Task: estimate the DFT-PBEsol result for HgCdSeTe (Pmm2) (-3% biaxial strain in the (010) plane).
Answer: cell volume per atom 30.5 Å³/atom

Task: estimate the SevenNet-l3i5 (machine-learned potential) result for Lu2Ge2O5 (#164) (at 8 GPa).
Answer: cell volume per atom 13.1 Å³/atom

Task: estimate the DFT-r2SCAN result for CsBiO2 (#15).
Answer: calculated band gap 2.68 eV

Task: estimate the DFT-r2SCAN result for alpha-trisilicon tetranitride (#159) (+0.5% biaxial strain in the (11-20) plane).
Answer: directional harmonic mean hole mass ⟨1/m_h*⟩⁻¹ 1.414 m0

Q: What does HSE06+SOC give for a two-dimensional (2D) nanosheet of TiSSe (on the lattice of SnSSe)?
A: The calculated min. direct gap is 1.020 eV.

Task: estimate the DFT-PBEsol result for scandium orthoniobate (#65) (+2.4% biaxial strain in the (010) plane).
Answer: calculated band gap 1.92 eV
Measurements on unstrained ScNbO4 (monoclinic wolframite-type, P2/c) find a band gap of 4.8 eV (powder, UV-vis diffuse reflectance).

Q: What does DFT-r2SCAN give for Na3CrO3 (P213)?
A: The maximum spin magnetic moment on a single atom is 2.730 μ_B.

Q: What does DFT-PBE give for In5NP3As (#8)?
A: The cell length a is 21.52 Å, the unit-cell parameter b is 4.108 Å, the cell parameter along the c axis is 5.773 Å, the crystal density is 5.106 g/cc, the average nearest-neighbor distance ⟨d_NN⟩ is 2.439 Å and the angle between the a and c axes of the conventional cell is 105.6 deg.

Q: What does DFT-PBE give for tetragonal K2SnCl6 (P4/mnc)?
A: The cell volume per atom is 30.3 Å³/atom.
When K2SnCl6 (P4/mnc) is measured, the volume is 27.61 Å³/atom (diffraction).

Task: estimate the HSE06@PBE result for MgCd2ZnO4 (#6) (+1% uniaxial strain along [001]).
Answer: calculated min. direct gap 2.000 eV

Q: What does DFT-HSE06 give for a two-dimensional (2D) nanosheet of ordered TiS0.5Se1.5 (on the lattice of Sn2SSe3)?
A: The ionization potential (IP) is 6.48 eV.

Q: What does HSE03 give for 1T-zirconium(IV) telluride (#164)?
A: The calculated band gap is 0.00 eV.

Q: What does LAK give for ordered Ge0.5Si2.5N4 (#6)?
A: The average electron effective mass is 0.45 m0.

Q: What does DFT-PBEsol give for L11 NiCu (R-3m) (-1.6% uniaxial strain along [1-100])?
A: The average Fermi velocity is 3.530 10⁵ m/s, the strain energy is 2.224 meV per atom and the uniaxial stress (tension positive) is -3.887 GPa.

Q: What does PET-OMAD-S (machine-learned potential) give for HfZr3WC5 (#160) (+1.5% uniaxial strain along [11-20])?
A: The strain energy is 3.017 meV per atom and the uniaxial stress (tension positive) is 5.349 GPa.

Q: What does PET-OMat-S (machine-learned potential) give for MgCdZn2O4 (Pm) (+1% biaxial strain in the (100) plane)?
A: The strain energy is 0.791 meV per atom and the ⟨σ_∥⟩ (tension positive) is 0.919 GPa.

Q: What does HSE06@PBE give for h-BN (P63/mmc) (+2% uniaxial strain along [11-20])?
A: The calculated min. direct gap is 4.787 eV.
In the lab, BN (hexagonal layered, P63/mmc) shows a smallest direct gap of 6.36 eV (film, 300 K, photocurrent excitation spectroscopy).

Q: What does DFT-PBEsol give for L10 PdHg?
A: The electronic density of states near the Fermi level (within about 0.2 eV) is 0.257 states/eV per atom, the average Fermi velocity is 9.859 10⁵ m/s, the polarization-averaged intraband plasma energy is 6.622 eV, the unscreened plasma energy in the basal plane is 5.870 eV, the c-axis Drude plasma frequency is 7.913 eV and the ρ × λ (directional average) is 12.29 10⁻¹⁶ Ω m².

Q: What does SCAN give for a two-dimensional (2D) nanosheet of BiIn2SbTe6 (+1% uniaxial strain along a shortest lattice vector) (remark: doubtful: the gap is so narrow that the bands may be crossed or inverted)?
A: The calculated min. direct gap is 0.050 eV.

Q: What does LAK give for Sr2HfPbO6 (P4/mmm)?
A: The calculated band gap is 1.12 eV.

Task: estimate the PBE+D3(BJ) result for PbSiCl6 (C2) (-1.2% uniaxial strain along [100]).
Answer: maximum first-shell bond length around chlorine 2.258 Å and avg. transverse strain ε_T 0.398 %

Task: estimate the DFT-r2SCAN result for Rb2VPAs (Immm).
Answer: Fermi-level density of states 0.408 states/eV per atom, degree of spin polarisation around E_F 17.75 % and maximum spin magnetic moment on a single atom 1.986 μ_B

Q: What does DFT-PBE give for TiTaC2 (R3m) (+1% biaxial strain in the (0001) plane)?
A: The calculated band gap is 0.00 eV.

Task: estimate the DFT-PBEsol result for TlGa3AlSb5 (#160).
Answer: formation energy -0.04 eV per atom

Q: What does rev-vdW-DF2 give for ScB2N3 (#42)?
A: The average electron effective mass is 0.52 m0.

Task: estimate the DFT-PBEsol result for GeSi3C3Sn (#160).
Answer: calculated band gap 0.00 eV

Q: What does PBE+D3(BJ) give for GeSiN2 (P3m1)?
A: The directional harmonic mean hole mass ⟨1/m_h*⟩⁻¹ is 0.526 m0.

Task: estimate the DFT-PBE result for natrite (soda ash) (+3% biaxial strain in the (010) plane, other dimensions held).
Answer: calculated min. direct gap 3.601 eV

Task: estimate the PET-OMat-S (machine-learned potential) result for NbMoN2 (#156).
Answer: C44 12.90 GPa

Q: What does PBE+D3(BJ) give for CsLuS2O8 (#12) (remark: doubtful)?
A: The directional harmonic mean hole mass ⟨1/m_h*⟩⁻¹ is 4.004 m0.

Q: What does PET-OMat-S (machine-learned potential) give for ZrWSi4 (Amm2)?
A: The cell volume per atom is 15.4 Å³/atom.

Task: estimate the WC result for ZrTa5C6 (#10) (-2% biaxial strain in the (001) plane).
Answer: electronic density of states near the Fermi level (within about 0.4 eV) 0.308 states/eV per atom